Simulation summary

B3LYP run on orthorhombic VInO4, structure relaxed at the r²SCAN level finished: calculated least direct gap = 4.98 eV
OFR2 run on skutterudite Fe4CeP12 finished: calculated least direct gap = 0.51 eV; vs observed: band gap 0.1 eV (filled skutterudite, NMR)
HSE06 run on EuKPSe4 (space group P21/m), at the r2SCAN+rVV10 geometry finished: calculated least direct gap = 1.58 eV; vs observed: optical gap 1.88 eV (at an unstated temperature)
DD-r2SCANH run on skutterudite IrSb3, structure relaxed at the r²SCAN level finished: calculated least direct gap = 0.55 eV
HSE06+D3 run on Al2SiO6H2 (space group Pnma) finished: calculated least direct gap = 7.68 eV
r2SCAN0 run on Sr2CdGe2OS6 (space group P-421m), on the r2SCAN structure finished: calculated least direct gap = 4.65 eV; vs observed: band gap 3.13 eV (tetragonal)
vdW-DF2 run on spinel Fe2ZnO4 finished: calculated least direct gap = 0.33 eV; vs observed: smallest direct gap 2.33 eV (spinel, ceramic, optical, partially inverted spinel, diffuse reflectance)
HSE06, corrected for spin-orbit coupling run on GaDy4SbS9 (space group Aea2) (remark: 4f levels left out) finished: calculated least direct gap = 3.11 eV; vs observed: band gap 2.58 eV (orthorhombic)
optB86b-vdW run on ZnS2 (space group Pa-3) finished: calculated least direct gap = 1.64 eV
B3LYP run on In2La2BaS7 (space group Pbam), structure relaxed at the r²SCAN level finished: calculated least direct gap = 2.59 eV
HSE06 with spin-orbit coupling run on rock-salt YN (space group Fm-3m), structure relaxed at the r²SCAN level finished: calculated least direct gap = 1.51 eV; vs observed: smallest direct gap 1.45 eV (powder, optical absorption edge)
AM05 run on Cs2CrO4 (space group Pnma) finished: calculated least direct gap = 3.21 eV
HISS run on NaCeP2Se6 (space group P21/c), on the r2SCAN+rVV10 structure finished: calculated least direct gap = 3.32 eV
G0W0 from r2SCAN+U run on TiOBr (space group Pmmn), cell and atomic positions from r²SCAN+U+rVV10 finished: calculated least direct gap = 2.18 eV; vs observed: band gap 1.65 eV (bulk)
r2SCAN+D4 run on Hg3AsS4Br (space group P63mc) finished: calculated least direct gap = 1.99 eV
LC-ωPBE run on argyrodite-type Ag7AsS6, structure relaxed at the r²SCAN level finished: calculated least direct gap = 6.29 eV
PBE run on ThOTe (space group P4/nmm) finished: calculated least direct gap = 0.27 eV; vs observed: optical gap 1.45 eV (at an unstated temperature, by optical absorption, on a single crystal)
r2SCANh run on Tl6SI4 (space group P4/mnc) finished: calculated least direct gap = 2.42 eV; vs observed: band gap 2.1 eV
r2SCAN0 run on AlVTe2O8 (space group P21/c) finished: calculated least direct gap = 5.18 eV; vs observed: band gap 2.9 eV (UV-vis diffuse reflectance)
optB86b-vdW run on c-Zr3N4 finished: calculated least direct gap = 0.76 eV; vs observed: band gap 1.6 eV (cubic (c-Zr3N4))
CAM-B3LYP run on columbite Nb2CaO6, structure relaxed at the r²SCAN level finished: calculated least direct gap = 8.63 eV
CAM-B3LYP run on TlCl (space group Pm-3m), at the r2SCAN+rVV10 geometry finished: calculated least direct gap = 5.36 eV; vs observed: smallest direct gap 3.41 eV (CsCl structure, 4.2 K, X6+ to X6-)
HSE06 run on sperrylite (PtAs2) finished: calculated least direct gap = 1.49 eV
QSGW with the vertex run on chalcopyrite ZnSnAs2 (space group I-42d), on the r2SCAN+rVV10 structure finished: calculated least direct gap = 0.85 eV; vs observed: band gap 0.73 eV
vdW-DF2 run on tetragonal TlInSe2 (space group I4/mcm) finished: calculated least direct gap = 0.93 eV; vs observed: smallest direct gap 1.36 eV (TlSe type, single crystal, forbidden direct transition fit, optical absorption)
evGW0 run on chalcopyrite SnCdP2, at the r2SCAN+rVV10 geometry finished: calculated least direct gap = 1.23 eV; vs observed: band gap 1.17 eV (chalcopyrite, 298 K, direct)
HLE17 run on Gd2O3 (space group Ia-3), structure relaxed at the r²SCAN level finished: calculated least direct gap = 2.66 eV; vs observed: Gd2O3 (C2/m): optical gap 5.1 eV (roughly, at an unstated temperature, by electron energy-loss spectroscopy, on a thinned polycrystal)
optB88-vdW run on tetragonal zircon VBiO4 (space group I41/amd) finished: calculated least direct gap = 2.62 eV
r2SCAN+D4 run on TiLi2GeO5 (space group P4/nmm) finished: calculated least direct gap = 4.37 eV
PBE run on Nb2Tl4S11 (space group P-1) finished: calculated least direct gap = 1.29 eV
G0W0 from HSE06 run on marcasite-type OsP2 (space group Pnnm), structure relaxed at the r²SCAN level finished: calculated least direct gap = 1.68 eV
G0W0 from r2SCAN, plus r2SCAN's shift by spin-orbit coupling run on B1 CaTe, at the r2SCAN+rVV10 geometry finished: calculated least direct gap = 4.14 eV